When the neutral Sn_Si defect (next to 3 Si and 1 Sn) in SnSi2 in C2/m (36-atom supercell, Sn-rich conditions) is calculated with DFT-r2SCAN, the defect formation enthalpy ΔHf is 0.3 eV.
When the neutral Va_N defect (next to 1 Si) in ordered Sn1.5Si1.5N4 in P-6 (28-atom simulation cell, with respect to the elemental phases) is calculated with DFT-r2SCAN (remark: doubtful: the cell's symmetry or starting geometry may have kept it from a lower structure), the defect formation enthalpy ΔHf is 1.9 eV.
We ran WC on a freestanding sheet of SnBiSbTe4 in R3m (2-layer slab) (remark: doubtful) and found that its valence band maximum below the vacuum level is 4.8 eV.
We ran HSEsol on a SnS2(110) slab in I-42d (d_slab = 7.6 Å) and found that its valence band maximum below the vacuum level is 6.9 eV. When SnS2 (P-3m1) is measured, the ionisation energy is 6.54 eV.
We ran DFT-PBE on the Si_Ge defect in CaGaGe in P6_3/mmc (1/12 substitution) (remark: doubtful: it includes the strain energy of another functional's geometry) and found that its substitution energy is 0.3 eV.
When the neutral O_i defect in Al4Hf2C5 in R-3m (supercell size: 33 atoms) is calculated with PW91, the mean density of states in a window of roughly ±0.4 eV centred on EF is 0.141 states/eV per atom.
We ran DFT-r2SCAN on F substituting for O (4-fold site) in Zn2SnGeO6 in R3 (1 in 24) (remark: doubtful: it includes the strain energy of another functional's geometry) and found that its substitution energy is 0.5 eV.
When an ordered Ba0.75Sr0.25(110) slab in Fm-3m (d_slab = 3.4 Å) is calculated with DFT-PBE, the work function φ is 2.4 eV.
When In2AlGaAs3Sb in Pm is calculated with MACE-MPA-0 (machine-learned potential), the K0 is 53 GPa.
We ran DFT-PBEsol on NaLi2N3O6 in Imm2 and found that its average distance from Li to its 7 nearest neighbors is 2.308 Å.
When the Ag_Mg defect in BaMg2P2 in P-3m1 (1/12 substitution) is calculated with TPSS (remark: doubtful: it includes the strain energy of another functional's geometry), the substitution energy is 2.2 eV.
When the (100) surface of TaVP2 in Imm2 (9.7 Å film) is calculated with PET-OMat-S (machine-learned potential), the surface formation energy is 2.5 J/m².
We ran RPBE on a freestanding sheet of GaGeTe and found that its valence band maximum below the vacuum level is 4.9 eV.
When the (100) surface of ZrO2 in P42/nmc (12.7 Å film) is calculated with SevenNet-l3i5 (machine-learned potential), the surface formation energy is 1.1 J/m². Experiment gives ZrO2 (tetragonal, P42/nmc) a mean surface energy of 0.9 J/m² (nanostructure, surface enthalpy, nanocrystalline samples, area from XRD crystallite size, oxide melt solution calorimetry).
We ran PET-OMAD-S (machine-learned potential) on Sr2Pt5Cd5 in Amm2 and found that its K0 is 103 GPa.
We ran DFT-HSE06 on B substituting for C (next to 4 Si) in SnSi4C5 in I-4 (1 in 20) (remark: doubtful: the moment doesn't fit the electron count, so bands are partly filled on this k-mesh) and found that its calculated largest gap near EF is 1.921 eV, its calculated electronic gap between occupied and empty levels is 0.000 eV, its net spin magnetic moment per cell is 0.748 Bohr magnetons and its max. atomic spin moment ms is 0.099 Bohr magnetons.
When a freestanding sheet of W3Se5S is calculated with optB88-vdW, the ΔHf is -0.5 eV atom⁻¹.
We ran r²SCAN+rVV10 on CGe4Si7 in Cm and found that its mean density of states in a window of roughly ±0.4 eV centred on EF is 0.076 states/eV per atom.
We ran DFT-PBE on Si7C in P-43m and found that its mean density of states in a window of roughly ±0.4 eV centred on EF is 0.084 states/eV per atom, its highest Gamma-point phonon wavenumber of the calculated cell is 573.7 cm⁻¹ and its mixing enthalpy (reference states: C and Si, both in space group Fd-3m) is 171.7 meV atom⁻¹.
We ran DFT (LDA) on Pd4Se3O in I-42m and found that its mixing enthalpy with respect to P42/mmc PdO and P42/mmc PdSe is 83.62 meV atom⁻¹.
When YScInN3 in I4mm is calculated with DFT-PBE (remark: doubtful), the effective mass of electrons is 0.30 mₑ.
We ran DFT-r2SCAN on LiFeP in P4/nmm and found that its mean density of states in a window of roughly ±0.2 eV centred on EF is 0.475 states/eV per atom.
We ran DFT (LDA) on cubic BAs in F-43m and found that its volume per atom is 13 Å³ per atom. When it is measured, the volume is 13.63 Å³/atom (diffraction).
When Tl4O3 in P21/m is calculated with rev-vdW-DF2, the volume per atom is 20 Å³ per atom.
We ran PBE+SOC on a sheet of In3Al2GaSe4Te2 (remark: doubtful: it includes the strain energy of another functional's geometry) and found that its mixing enthalpy ΔH_mix with respect to In3Ga3Se4Te2 and In3Al3Se4Te2 in the same 2D structure is 2.537 meV atom⁻¹.
When Hf substituting for Zr in ZrTiCoSi2 in I-4m2 (1 in 5) is calculated with DFT-PBE (remark: doubtful: it includes the strain energy of another functional's geometry), the substitution energy is 0.2 eV.
We ran PET-MAD-S 1.6 (machine-learned potential) on the (010) surface of Nb2V2CN3 in Cm (6.1 Å film) and found that its surface formation energy is 2.5 J/m².
We ran DFT-PBEsol on the Ca_Lu defect in LuYO3 in P3m1 (1/6 substitution) and found that its length of lattice vector a is 3.602 Å, its c is 5.725 Å, its avg. dopant–NN distance (4 neighbors) is 2.264 Å and its change in cell volume per atom is 1.210 %.
When Ga7Al7Sb2As12 in R3 (dopants on mutually distant sites) is calculated with DFT-PBEsol, the length of lattice vector a is 10.76 Å, the c is 19.92 Å and the d_min(Sb–Sb) is 7.034 Å.
We ran HSE06+D3(BJ) on a zinc-blende HgSe(110) slab (d_slab = 6.6 Å) and found that its calculated electronic band gap is 1.4 eV. Experimentally, bulk HgSe (F-43m) has a band gap of 0.0 eV (zero-gap material).
When Al2GaN3 in P3m1 is calculated with DFT-r2SCAN, the calculated largest gap near EF is 3.667 eV and the calculated electronic gap between occupied and empty levels is 3.667 eV. When Al2GaN3 (alloy, P63mc) is measured, the band gap is 4.87 eV (film, optical transmittance and reflectance).
When the (100) surface of HfZrTi2N4 in I4/mmm (6.6 Å film) is calculated with DFT-PBE, the work function φ is 2.3 eV.